Calculated properties

At the HISS+SOC level, BaLa2SnO6 (space group R3) shows a theoretical electronic band gap of 5.54 eV.
According to HSE06, Ta₃Ir₂NiZnAl₂ (space group Amm2) has a theoretical electronic band gap of 0.00 eV.
At the HSE06 level, TiWGe₂Si₂ (space group C2) shows a theoretical electronic band gap of 0.00 eV.
According to HSE12, Zr₂AlO (space group P6₃/mmc) has a theoretical electronic band gap of 0.00 eV.
According to HSE06+D3(BJ), HfZr₂SSe₅ (space group P3m1) has a theoretical electronic band gap of 0.96 eV.
According to evGW@r²SCAN, fluorite CdF2 (space group Fm-3m) (-1.5% uniaxial strain along [111]) has a theoretical electronic band gap of 6.93 eV. In experiments on unstrained CdF2 (cubic fluorite, Fm-3m), the band gap is 8.0 eV.
According to Hartree-Fock, lithium peroxide (space group P-6m2) (4 GPa) has a theoretical electronic band gap of 13.89 eV. In experiments on LiO (P63/mmc) at ambient pressure, the optical gap is 3.0 eV (powder, 295 K, UV/Vis diffuse reflectance).
According to EV93, Sr₂LaFeO₆ (space group Fm-3m) (remark: not the ground state) has a theoretical electronic band gap of 0.66 eV.
At the PBEsol+U level, YCuOSe (space group P4/nmm) shows a theoretical electronic band gap of 1.61 eV. In experiments on YCuOSe (P4/nmm), the optical gap is 2.58 eV (polycrystal, bulk).
At the HSE06 level, gallium arsenide (space group Cmc2₁) shows a theoretical electronic band gap of 1.28 eV. As measured, GaAs (phase not stated) has a band gap of 1.43 eV (low-temperature grown).
According to HSE06, Cu₂Al₂SeS₃ (space group C2) has a theoretical electronic band gap of 2.86 eV.
At the SOGGA11-X level, ZrOSe (space group P4/nmm) shows a theoretical electronic band gap of 3.06 eV.
At the HISS level, La₂AgIn₃ (space group P3m1) (3 GPa) shows a theoretical electronic band gap of 0.00 eV.
According to HSE12, NaIn₃As₂Te₂ (space group P-4m2) has a theoretical electronic band gap of 1.21 eV.
According to r²SCAN+D3(BJ), CaMn₂O₈ (space group P-3m1) has a theoretical electronic band gap of 1.87 eV.
At the LDA (VWN) level, ScPt2Zn (space group I4/mmm) (-2.25% uniaxial strain along [100]) shows a theoretical electronic band gap of 0.00 eV.
According to LDA, tin dioxide (space group Ibam) (6 GPa) has a theoretical electronic band gap of 0.70 eV. Experiment gives SnO2 (rutile, P42/mnm) at ambient pressure a band gap of 3.7 eV.
At the HSE06 level, Zn3Mg (space group P63/mmc) (on the lattice of Zn3Al) shows a theoretical electronic band gap of 0.00 eV.
According to HSE06, CdIn₂SnAs₄ (space group I-42m) has a theoretical electronic band gap of 0.32 eV.
At the HSE06 level, half-Heusler yttrium platinum antimonide (uniaxial [111] strain of -2.25%, laterally clamped) shows a theoretical electronic band gap of 0.79 eV. When unstrained YPtSb (F-43m) is measured, the band gap is 0.16 eV (high-temperature resistivity).
According to HSE06, Heusler FeCo2Ge (space group Fm-3m) (+2.4% uniaxial strain along [110]) has a theoretical electronic band gap of 0.00 eV.
At the r2SCAN level, K₂PtSeS (space group C2/c) shows a theoretical electronic band gap of 1.30 eV.
According to r2SCAN, RhCu₂Ga (space group P4/mmm) (+1% uniaxial deformation along [110]) has a theoretical electronic band gap of 0.00 eV.
According to LDA, Li₄Ge₄As₃P (space group R3m) has a theoretical electronic band gap of 0.00 eV.
According to r2SCAN, Ba₂CaCdC₄O₁₂ (space group Pm) has a theoretical electronic band gap of 4.21 eV.
According to rVV10, In3GaAs3Sb (space group Cm) has a theoretical electronic band gap of 0.00 eV.
According to LDA, NiCu₄Sn (space group F-43m) has a theoretical electronic band gap of 0.00 eV.
According to HISS, Al₃GaP₂As₂ (space group Amm2) (+1.6% uniaxial deformation along [100]) has a theoretical electronic band gap of 2.22 eV.
At the LDA level, VIrGe (space group F-43m) shows a theoretical electronic band gap of 0.23 eV.
At the GW (G₀W₀@HSE06) level, Ag₄Ge₂S₄TeSe (space group Cm) shows a theoretical electronic band gap of 1.67 eV.
According to PBE0, MgZn₃O₄ (space group Cmmm) (uniaxial [100] strain of -2.4%, laterally clamped) has a theoretical electronic band gap of 3.99 eV. Experiment gives Mg0.25Zn0.75O (alloy, wurtzite, P63mc) a band gap of 3.8 eV (film, 300 K, optical absorption).
According to CAM-B3LYP, LiCa₂SbO (space group P4/mmm) has a theoretical electronic band gap of 3.57 eV.